Calculated properties

Crystal; Symmetry; Case; Method; Remark; Result; experimental value
HfTaNbC3; P-3m1; Ti substituting for Hf, 1 in 6; PET-OMat-S (machine-learned potential); -; substitutional energy 0.39 eV; -
orthorhombic InGaP2; #31; (100)-oriented surface, 8.0 Å film; PBE+D3(BJ); -; valence band maximum below the vacuum level 5.31 eV; -
cubic zinc sulfide; -; (110)-oriented surface, 5.8 Å film; PBE; -; E_vac − E_CBM 3.60 eV; electron affinity = 3.8 eV ((110) face, photoemission ionisation energy minus band gap)
monoclinic CaPbF4; #11; (010)-oriented surface, 3.8 Å film; HSE06@PBE; -; calculated E_g^dir 6.500 eV; -
ScGa2Al3N6; C2/m; (010) surface, 4.5 Å film; PBE; -; surface energy per unit area 2.78 J m⁻²; -
antifluorite Na2Se; Fm-3m; -; PBE; -; "a-axis lattice constant 6.849 Å; theoretical density 2.583 g/cc; mean NN distance 2.966 Å; Na–neighbour distance averaged over the 4 closest atoms 2.966 Å"; a = 6.823 Å (antifluorite), density = 2.58 g/cm³ (CaF2 type)
trigonal Hf4Se3Te5; #156; neutral Se_i, 36-atom cell, from the pure elements; LDA; doubtful: it includes the strain energy of another functional's geometry; defect formation energy 1.50 eV; -
α-germanium selenide; -; atomically thin sheet, 2 layers; revPBE; -; E_vac − E_CBM 3.37 eV; GeSe (Pnma): electron affinity = 4.27 eV (ionisation energy less the band gap)
hexagonal-diamond germanium; #194; (10-10)-oriented surface, 10.4 Å film, hydrogen-capped; PBEsol; -; E_vac − E_CBM 3.63 eV; -
trigonal Cd5HgS6; #156; neutral V_Cd (site 3 of 5), 36-atom cell; r2SCAN; -; "mean radial shift ⟨Δr⟩ of the defect's first neighbours (negative if inward) -0.110 Å; maximum host-atom displacement 0.177 Å"; -
Ga6Te5Se; -; sheet; HSE06@PBE; doubtful; E_vac − E_CBM 3.54 eV; -
zinc-blende tin carbide; #216; B_Sn, 25% B; PBE+D3(BJ); doubtful; "total spin moment per cell 0.020 Bohr magnetons; highest spin magnetic moment among all atomic sites 0.006 Bohr magnetons"; -
orthorhombic AlInGaPSb2; #20; (110)-oriented surface, 17.2 Å film; PBEsol; -; surface energy per unit area 0.62 J m⁻²; -
monoclinic yttrium niobate; #4; neutral V_Nb, 24-atom cell; PBE; -; "calculated widest DOS gap near the Fermi level E_F 1.908 eV; calculated energy separation between the highest filled and lowest empty states 1.089 eV"; undoped YNbO4 (monoclinic fergusonite, C2/c): band gap = 4.56 eV (powder, 300 K, diffuse reflectance)
monoclinic PtPdSe2S2; #4; neutral V_Se (site 1 of 2), 24-atom cell, from the pure elements; LDA; doubtful: it includes the strain energy of another functional's geometry; defect formation energy 2.71 eV; -
Ni2Cu3; I4/mmm; -; EAM (force field); -; average volume per atom 11.6 A^3/atom; -